Computed values

* MnCo$_7$ [P4/mmm, #123], +3% biaxial strain in the (001) plane, other dimensions held: PBEsol density of states within about 0.2 eV of the Fermi energy 1.297 states/eV per atom, spin polarisation of the electronic states near the Fermi level -69.20 %, largest local spin magnetic moment μ$_{spin}$ 2.995 μB, strain-induced change in total energy 25.42 meV/atom, mean biaxial stress (tension positive) 11.91 GPa
* PdCoO$_2$ delafossite: PBEsol density of states within about 0.2 eV of the Fermi energy 0.213 states/eV per atom, mean magnitude of the group velocity on the Fermi surface 4.118 10⁵ m/s
* titanium disulfide [P-3m1, #164]: PBE+D3(BJ) density of states within about 0.2 eV of the Fermi energy 0.180 states/eV per atom, mean magnitude of the group velocity on the Fermi surface 3.354 10⁵ m/s
* ordered Hf$_{0.2}$Zr$_{0.8}$N [C2/m, #12], on the lattice of HfTi4N5: PBEsol density of states within about 0.2 eV of the Fermi energy 0.263 states/eV per atom
* MnFeCo [I4mm, #107]: PBE (remark: doubtful) density of states within about 0.2 eV of the Fermi energy 1.505 states/eV per atom, mean magnitude of the group velocity on the Fermi surface 2.521 10⁵ m/s, spin polarisation of the electronic states near the Fermi level -28.03 %, largest local spin magnetic moment μ$_{spin}$ 1.875 μB, direction-averaged ω$_p$ 5.549 eV, ω$_p$ (basal plane) 6.039 eV
* delta-niobium nitride: RPBE density of states within about 0.2 eV of the Fermi energy 0.467 states/eV per atom, mean magnitude of the group velocity on the Fermi surface 8.477 10⁵ m/s, Voigt–Reuss–Hill shear modulus 119.6 GPa, VRH Young's modulus 316.1 GPa, elastic stiffness constant C$_{11}$ 614.2 GPa, elastic stiffness constant C$_{12}$ 136.3 GPa [measured: shear modulus 165 GPa (Voigt average of elastic constants measured by neutron scattering), Young's modulus 360 GPa (cubic, 298 K), C11 608 GPa (295 K, neutron scattering), C12 134 GPa (295 K, neutron scattering)]
* ZrBrCl [P4/nmm, #129], on the lattice of TiBrCl: WC density of states within about 0.2 eV of the Fermi energy 1.492 states/eV per atom
* Cu2Cd2N [P4/mmm]: LDA density of states within about 0.2 eV of the Fermi energy 0.344 states/eV per atom
* Bi2RuScO6 [R3]: WC density of states within about 0.2 eV of the Fermi energy 0.427 states/eV per atom, spin polarisation of the electronic states near the Fermi level -91.11 %, largest local spin magnetic moment μ$_{spin}$ 0.721 μB
* TaNb$_2$N$_3$ [Cm, #8], -2.4% biaxial strain in the (001) plane: PBEsol density of states within about 0.2 eV of the Fermi energy 0.090 states/eV per atom, strain-induced change in total energy 30.20 meV/atom, mean biaxial stress (tension positive) -19.50 GPa
* Fe$_2$RhCo [Cmcm, #63], +3% biaxial strain in the (001) plane, other dimensions held: PBE density of states within about 0.2 eV of the Fermi energy 0.926 states/eV per atom, spin polarisation of the electronic states near the Fermi level -70.82 %, largest local spin magnetic moment μ$_{spin}$ 3.023 μB, mean biaxial stress (tension positive) 11.13 GPa
* Pb$_2$ZrTaO$_6$ [P4/mmm, #123], -2.25% biaxial strain in the (001) plane, other dimensions held: r2SCAN density of states within about 0.2 eV of the Fermi energy 0.422 states/eV per atom, strain-induced change in total energy 22.01 meV/atom, mean biaxial stress (tension positive) -11.50 GPa
* ordered Si$_{0.5}$Ge$_{0.25}$Sn$_{0.25}$ [P3m1, #156], -4.5% biaxial strain in the (0001) plane, other dimensions held: PBEsol density of states within about 0.2 eV of the Fermi energy 0.274 states/eV per atom, strain-induced change in total energy 51.19 meV/atom, mean biaxial stress (tension positive) -8.292 GPa
* ZrTa$_2$ [I4/mmm, #139], -3% uniaxial strain along [001]: PBEsol density of states within about 0.2 eV of the Fermi energy 1.357 states/eV per atom, mean magnitude of the group velocity on the Fermi surface 3.543 10⁵ m/s, strain-induced change in total energy 7.829 meV/atom, tension-positive uniaxial stress -4.198 GPa
* PtCoGeSi [Pmc2$_1$, #26], -1.5% uniaxial strain along [100]: revPBE density of states within about 0.2 eV of the Fermi energy 0.285 states/eV per atom
* Hf$_2$ZrSe$_5$Te [Cm, #8], -1.5% biaxial strain in the (100) plane: optB88-vdW (remark: doubtful) density of states within about 0.2 eV of the Fermi energy 0.080 states/eV per atom
* GaInZr2N4 [Cmmm], on the lattice of ScInZr2N4: WC density of states within about 0.2 eV of the Fermi energy 0.257 states/eV per atom
* Ag$_3$Ga [Pm-3m, #221]: LDA density of states within about 0.2 eV of the Fermi energy 0.300 states/eV per atom, mean magnitude of the group velocity on the Fermi surface 11.63 10⁵ m/s
* Heusler Ni$_2$MnSn [Fm-3m, #225], -2.25% biaxial strain in the (111) plane, other dimensions held: PBEsol density of states within about 0.2 eV of the Fermi energy 0.648 states/eV per atom, mean magnitude of the group velocity on the Fermi surface 4.355 10⁵ m/s, spin polarisation of the electronic states near the Fermi level -30.22 %, largest local spin magnetic moment μ$_{spin}$ 3.380 μB, strain-induced change in total energy 17.71 meV/atom, mean biaxial stress (tension positive) -9.888 GPa
* ZrTiN2 [P4/mmm]: LDA density of states within about 0.2 eV of the Fermi energy 0.392 states/eV per atom, mean magnitude of the group velocity on the Fermi surface 7.708 10⁵ m/s, Voigt–Reuss–Hill shear modulus 180.2 GPa, VRH Young's modulus 447.1 GPa, elastic stiffness constant C$_{11}$ 521.2 GPa, elastic stiffness constant C$_{12}$ 225.5 GPa
* SnSi4C3Ge2 [P3m1], at 5 GPa: PBEsol density of states within about 0.2 eV of the Fermi energy 0.156 states/eV per atom
* MgZn3Se4 [Pm-3m]: PBE (remark: doubtful) density of states within about 0.2 eV of the Fermi energy 0.226 states/eV per atom
* silver antimony selenide [P4/mmm, #123]: LDA density of states within about 0.2 eV of the Fermi energy 0.276 states/eV per atom, mean magnitude of the group velocity on the Fermi surface 4.390 10⁵ m/s
* Ti$_4$AlC$_2$Sb [P-6m2, #187]: PBEsol density of states within about 0.2 eV of the Fermi energy 0.417 states/eV per atom
* ZnTiPt2 [Fm-3m]: PBE density of states within about 0.2 eV of the Fermi energy 0.695 states/eV per atom, mean magnitude of the group velocity on the Fermi surface 4.491 10⁵ m/s
* monoclinic tantalum ditelluride [C2/m, #12], -1.5% biaxial strain in the (001) plane: LDA density of states within about 0.2 eV of the Fermi energy 0.364 states/eV per atom
* VRuSi [F-43m]: WC density of states within about 0.2 eV of the Fermi energy 1.478 states/eV per atom, mean magnitude of the group velocity on the Fermi surface 2.324 10⁵ m/s
* Ta3NbC2N2 [P3m1], +2% uniaxial strain along [0001]: PBE density of states within about 0.2 eV of the Fermi energy 0.588 states/eV per atom, strain-induced change in total energy 3.919 meV/atom, tension-positive uniaxial stress 4.801 GPa
* Sr$_2$Hg$_4$CdAl [R-3m, #166]: PBE density of states within about 0.2 eV of the Fermi energy 0.438 states/eV per atom, Voigt–Reuss–Hill shear modulus 4.41 GPa, VRH Young's modulus 12.68 GPa, elastic stiffness constant C$_{11}$ 39.41 GPa, elastic stiffness constant C$_{12}$ 30.84 GPa, elastic stiffness constant C$_{13}$ 30.70 GPa
* CoNiAu$_2$Sn$_4$ [P2/m, #10], +3% biaxial strain in the (100) plane: PBEsol density of states within about 0.2 eV of the Fermi energy 0.516 states/eV per atom, strain-induced change in total energy 19.50 meV/atom, mean biaxial stress (tension positive) 5.376 GPa
* Ge2Ga2Te5 [P-3m1]: MS2 density of states within about 0.2 eV of the Fermi energy 0.360 states/eV per atom
* ordered Ta$_3$Ge$_{0.5}$Si$_{0.5}$ [Pm-3, #200], -1% biaxial strain in the (001) plane: LDA density of states within about 0.2 eV of the Fermi energy 1.057 states/eV per atom